With a Pourbaix diagram (r2SCAN, with tabulated energies of ions and oxides), we obtain for N$_5$Ti$_4$V (C2/m, monoclinic) (pH: 7) a thermodynamic driving force for aqueous decomposition at pH 7 and a potential of 0 V of 0.89 eV per atom, an atomic fraction lost to dissolution or gas evolution at pH 7 and 0 V (excluding O and H) of 50 % and a PBR based on oxygen-containing solid products (pH 7, 0 V) of 1.7.

With a Pourbaix diagram (r2SCAN, with tabulated energies of ions and oxides), we obtain for Al$_4$Ba$_6$Mg$_{19}$ (F$\bar{4}$3m, cubic) (pH: 7) a thermodynamic driving force for aqueous decomposition at pH 7 and a potential of 0 V of 4.39 eV per atom, an atomic fraction lost to dissolution or gas evolution at pH 7 and 0 V (excluding O and H) of 86 % and a PBR based on oxygen-containing solid products (pH 7, 0 V) of 0.2.

Calculations on KPd2 (Fd-3m) (pH: 7) with a Pourbaix diagram (r2SCAN, with tabulated energies of ions and oxides) yield a thermodynamic driving force for aqueous decomposition at pH 7 and a potential of 0 V of 0.91 eV per atom, an atomic fraction lost to dissolution or gas evolution at pH 7 and 0 V (excluding O and H) of 33 % and a PBR based on oxygen-containing solid products (pH 7, 0 V) of 0.0.

With a Pourbaix diagram (r2SCAN, with tabulated energies of ions and oxides), we obtain for Ti4WGe5Sb5 (P4/nmm) (pH: 7) a thermodynamic driving force for aqueous decomposition at pH 7 and a potential of 0 V of 1.08 eV per atom, an atomic fraction lost to dissolution or gas evolution at pH 7 and 0 V (excluding O and H) of 40 % and a PBR based on oxygen-containing solid products (pH 7, 0 V) of 0.4.

Calculations on B$_{16}$La$_{15}$Pt$_{44}$ (P4/mmm, tetragonal) (pH: 7) with a Pourbaix diagram (r2SCAN, with tabulated energies of ions and oxides) yield a thermodynamic driving force for aqueous decomposition at pH 7 and a potential of 0 V of 0.96 eV per atom, an atomic fraction lost to dissolution or gas evolution at pH 7 and 0 V (excluding O and H) of 41 % and a PBR based on oxygen-containing solid products (pH 7, 0 V) of 0.0.

With a Pourbaix diagram (r2SCAN, with tabulated energies of ions and oxides), we obtain for β-bismuth sesquioxide (pH: 7) a thermodynamic driving force for aqueous decomposition at pH 7 and a potential of 0 V of 0.46 eV per atom, an atomic fraction lost to dissolution or gas evolution at pH 7 and 0 V (excluding O and H) of 0.00 % and a PBR based on oxygen-containing solid products (pH 7, 0 V) of 0.0.

With a Pourbaix diagram (r2SCAN, with tabulated energies of ions and oxides), we obtain for Be$_{16}$Cu$_4$GePt$_3$ (P$\bar{4}$3m, cubic) (pH: 7) a thermodynamic driving force for aqueous decomposition at pH 7 and a potential of 0 V of 2.13 eV per atom, an atomic fraction lost to dissolution or gas evolution at pH 7 and 0 V (excluding O and H) of 0.00 % and a PBR based on oxygen-containing solid products (pH 7, 0 V) of 1.0.

Calculations on Zr4Cu4In3Sn (P-43m) (pH: 7) with a Pourbaix diagram (r2SCAN, with tabulated energies of ions and oxides) yield a thermodynamic driving force for aqueous decomposition at pH 7 and a potential of 0 V of 1.82 eV per atom, an atomic fraction lost to dissolution or gas evolution at pH 7 and 0 V (excluding O and H) of 0.00 % and a PBR based on oxygen-containing solid products (pH 7, 0 V) of 1.5.

Calculations on B$_4$NiSc (Cmmm, orthorhombic) (pH: 7) with a Pourbaix diagram (r2SCAN, with tabulated energies of ions and oxides) yield a thermodynamic driving force for aqueous decomposition at pH 7 and a potential of 0 V of 2.37 eV per atom, an atomic fraction lost to dissolution or gas evolution at pH 7 and 0 V (excluding O and H) of 67 % and a PBR based on oxygen-containing solid products (pH 7, 0 V) of 0.6.